Task: estimate the PET-OMAD-S+D3(BJ) (machine-learned potential) result for perfluoromethane phase II.
Answer: V/N 14.8 A^3/atom
In experiments on CF4 (C2/c), the volume is 13.32 Å³/atom (diffraction).

Task: estimate the BEEF-vdW result for VAg8 (I4/mmm) (spins ferromagnetic).
Answer: V/N 18.5 A^3/atom

Q: What does DFT (PBEsol) give for MnGaSn (I4/mmm) (spins alternating (110) planes)?
A: The V/N is 17.1 A^3/atom.

Q: What does r2SCAN meta-GGA give for WPt3 (Pm-3n)?
A: The V/N is 15.6 A^3/atom.

Task: estimate the DFT (PBEsol) result for orthorhombic Sn5STe4 (No. 44).
Answer: V/N 30.1 A^3/atom

Task: estimate the r2SCAN meta-GGA result for rhombohedral Pd3IrY2 (No. 166) (at 12 GPa).
Answer: V/N 17.2 A^3/atom

Q: What does MEAM (force field) give for orthorhombic Cu5Co9 (No. 38) (+1.2% biaxial strain in the (001) plane)?
A: The V/N is 11.6 A^3/atom.

Q: What does OFR2 give for Al8N4AsP3 (Cm) (+0.75% uniaxial strain along [010])?
A: The V/N is 14.9 A^3/atom.

Q: What does r2SCAN meta-GGA give for tetragonal PbMgSe2 (No. 123)?
A: The V/N is 25.7 A^3/atom.

Task: estimate the HSE06 hybrid DFT result for monoclinic Ag2CoLa4 (No. 12) (at 8 GPa).
Answer: V/N 23.8 A^3/atom

Task: estimate the r2SCAN+D3(BJ) result for rhombohedral CH6BF4N3 (No. 160) (at 2 GPa).
Answer: V/N 8.0 A^3/atom
Experiment gives CH6BF4N3 (R3m) at ambient pressure a volume of 9.73 Å³/atom (diffraction).

Task: estimate the r2SCAN meta-GGA result for orthorhombic Sn2Al2AgLiSe8 (No. 44) (+1% uniaxial strain along [001]).
Answer: V/N 23.7 A^3/atom

Task: estimate the DFT (PBEsol) result for rhombohedral Ag3KRb2Sb2 (No. 166) (+1% biaxial strain in the (10-10) plane).
Answer: V/N 32.3 A^3/atom

Task: estimate the MS-B86bl result for rhombohedral MgBaF2 (No. 166).
Answer: V/N 24.3 A^3/atom

Task: estimate the EAM (force field) result for A15 AuTa3 (-1% biaxial strain in the (111) plane).
Answer: V/N 18.8 A^3/atom
As measured, unstrained AuTa3 (Pm-3n) has a volume of 17.78 Å³/atom (diffraction).

Task: estimate the r2SCAN meta-GGA result for tetragonal Cu3Pt4Co (No. 139).
Answer: V/N 13.5 A^3/atom

Q: What does EAM (force field) give for tetragonal Pt5Co3 (No. 123)?
A: The V/N is 13.4 A^3/atom.

Q: What does r2SCAN meta-GGA give for monoclinic Zr3Sr2O8 (No. 12) (at 12 GPa)?
A: The V/N is 14.1 A^3/atom.

Q: What does r2SCAN meta-GGA give for orthorhombic Rh8MoTa (No. 65) (-1% biaxial strain in the (001) plane)?
A: The V/N is 14.1 A^3/atom.

Q: What does DFT (PBEsol) give for tetragonal Al4Ni3Ru (No. 123)?
A: The V/N is 12.1 A^3/atom.

Q: What does r2SCAN meta-GGA give for trigonal NbTiC (No. 164) (P-3m1 order with 12% unlike pairs)?
A: The V/N is 13.7 A^3/atom.

Task: estimate the HSE06 hybrid DFT result for orthorhombic V2NbSi (No. 40).
Answer: V/N 13.9 A^3/atom

Task: estimate the r2SCAN meta-GGA result for monoclinic Ge6Si5C3 (No. 8) (+2% uniaxial strain along [001]).
Answer: V/N 16.8 A^3/atom

Task: estimate the PET-OMat-S (machine-learned potential) result for trigonal GaIn2Sc9N3 (No. 164).
Answer: V/N 17.6 A^3/atom

Task: estimate the PET-MAD-S 1.6 (machine-learned potential) result for monoclinic Ga3Au4Zr2 (No. 12).
Answer: V/N 18.4 A^3/atom

Task: estimate the r2SCAN meta-GGA result for Ag2VPO6 (C2/m) (-1% biaxial strain in the (100) plane).
Answer: V/N 12.0 A^3/atom
Measurements on unstrained Ag2VPO6 (C2/m) find a volume of 12.33 Å³/atom (diffraction).

Q: What does r2SCAN+D3(BJ) give for downeyite (selenious anhydride) (at 4.5 GPa)?
A: The V/N is 13.0 A^3/atom.
As measured, SeO2 (P42/mbc) at ambient pressure has a volume of 14.58 Å³/atom (139 K, diffraction).

Q: What does DFT (PBEsol) give for CaIrCoSi2 (C2)?
A: The V/N is 15.6 A^3/atom.

Task: estimate the DFT (PBEsol) result for rhombohedral Zn2SeTe (No. 160).
Answer: V/N 25.1 A^3/atom

Task: estimate the DFT (PBEsol) result for tetragonal MgK2Cl2I2 (No. 139) (at 1.5 GPa).
Answer: V/N 29.2 A^3/atom

Task: estimate the HSE06 hybrid DFT result for Mg5ZnS2Te4 (P3m1).
Answer: V/N 29.0 A^3/atom

Task: estimate the r2SCAN meta-GGA result for tetragonal CdTl2GeS4 (No. 121).
Answer: V/N 25.2 A^3/atom